Calculated properties

CsAgHfTeSe2 [Cmcm, no. 63] / HSE06 / theoretical E_g (direct) 0.55 eV
GaB3As4 [I-42m] / HSE06 / theoretical E_g (direct) 1.61 eV
SrBe4SnO7 [F-43m] / HSE06 / theoretical E_g (direct) 6.02 eV / bandgap calculated with spin–orbit coupling (SOC) 6.02 eV
Co3(PO4)2 [Cmce, no. 64] / HSE06 / theoretical E_g (direct) 3.98 eV / density 4.65 g cm⁻³ / formation energy with respect to competing phases 76 meV atom⁻¹ [experiment: Co3(PO4)2 (monoclinic, P21/c): density = 3.8 g/cm³]
TaPtAl [F-43m, no. 216] / r2SCAN / theoretical E_g (direct) 0.82 eV
RuVO2F6 [C2, no. 5] / HSE06 / theoretical E_g (direct) 2.20 eV / bandgap calculated with spin–orbit coupling (SOC) 2.16 eV
HgBe4Te5 [I-4, no. 82] / HSE06 / theoretical E_g (direct) 2.97 eV / bandgap calculated with spin–orbit coupling (SOC) 2.24 eV
Sr5Sb2O2 [Pnma] / r2SCAN / theoretical E_g (direct) 1.74 eV
RbScO2 [P6_3/mmc, no. 194] / HSE06 / theoretical E_g (direct) 5.59 eV
Sc3AlO6 [R-3] / HSE06 / theoretical E_g (direct) 6.34 eV
CuVO3 [R3c], no spin / r2SCAN+U / theoretical E_g (direct) 0.69 eV
Sr6Ce2O9 [Cmcm, no. 63] / HSE06 / theoretical E_g (direct) 2.46 eV / bandgap calculated with spin–orbit coupling (SOC) 2.28 eV
RbCaAgSnO4 [P2_1/m, no. 11] / HSE06 / theoretical E_g (direct) 2.81 eV / bandgap calculated with spin–orbit coupling (SOC) 2.55 eV
CaMgSe2 [R-3m, no. 166] / HSE06 / theoretical E_g (direct) 3.63 eV / bandgap calculated with spin–orbit coupling (SOC) 3.24 eV
Re2Al2GeSi [Amm2] / r2SCAN / theoretical E_g (direct) 0.89 eV
InAs / HSEsol / theoretical E_g (direct) 0.41 eV / density 5.70 g cm⁻³ / formation energy with respect to competing phases -267 meV atom⁻¹ [experiment: band gap = 0.35 eV (zincblende, 298 K, direct), density = 5.66 g/cm³ (300 K)]
ZrSnO3 [R-3, no. 148] / HSE06 / theoretical E_g (direct) 4.05 eV / bandgap calculated with spin–orbit coupling (SOC) 3.14 eV
NaInTe2 [R-3m, no. 166] / HSE06 / theoretical E_g (direct) 0.88 eV / bandgap calculated with spin–orbit coupling (SOC) 0.35 eV
Sr2O(O2) [I41/amd] / HSE06 / theoretical E_g (direct) 4.86 eV / density 4.85 g cm⁻³ / formation energy with respect to competing phases 39 meV atom⁻¹
SiC [Iba2] / HSE06 / theoretical E_g (direct) 3.44 eV / density 3.09 g cm⁻³ [experiment: SiC (cubic, F-43m): smallest direct gap = 6.0 eV (300 K); SiC (α (mainly 6H), P63mc): density = 3216 kg/m³ (ceramic, hot-pressed, Al-based sintering aid)]
Li3SrAlO4 [P-1, no. 2] / HSE06 / theoretical E_g (direct) 6.35 eV
trirutile Ta2VO6 / PBE0 / theoretical E_g (direct) 2.37 eV / density 8.11 g cm⁻³ / formation energy with respect to competing phases -46 meV atom⁻¹
LiSr2IrO6 [I4/m, no. 87] / HSE06 / theoretical E_g (direct) 0.36 eV
BaSr4Si2Se4 [P21/m] / HSE06 / theoretical E_g (direct) 1.66 eV / bandgap calculated with spin–orbit coupling (SOC) 1.57 eV
orthorhombic Ag2SO4 / HSE06 / theoretical E_g (direct) 3.29 eV / bandgap calculated with spin–orbit coupling (SOC) 3.08 eV / density 5.21 g cm⁻³ / formation energy with respect to competing phases -53 meV atom⁻¹ [experiment: optical gap = 3.86 eV (at room temperature, by diffuse reflectance, on a polycrystalline sample), density = 5.45 g/cm³ (orthorhombic, 302.4 K)]
Sr3Al2Hf2SiO12 [I4_1/acd, no. 142] / HSE06 / theoretical E_g (direct) 5.81 eV / density 5.77 g cm⁻³ / formation energy with respect to competing phases 24 meV atom⁻¹
Cu2HfI6 [P21/c] / r2SCAN+D4 / theoretical E_g (direct) 1.66 eV
SrZrSe3 [Pnma] / HSE06 / theoretical E_g (direct) 1.50 eV / bandgap calculated with spin–orbit coupling (SOC) 1.34 eV
Rb2Ta2WTeO12 [C2/m, no. 12] / r2SCAN / theoretical E_g (direct) 3.52 eV
CdZn3Se4 [I-42m, no. 121] / HSE06 / theoretical E_g (direct) 2.16 eV / bandgap calculated with spin–orbit coupling (SOC) 2.02 eV [experiment: CdZn3Se4 (alloy, F-43m): band gap = 2.46 eV (film, 15 K, photoluminescence)]
Ba2TcO5 [Pnma, no. 62] / HSE06 / theoretical E_g (direct) 1.54 eV
SnGe2S5 [P4_12_12, no. 92] / r2SCAN+rVV10 / theoretical E_g (direct) 2.14 eV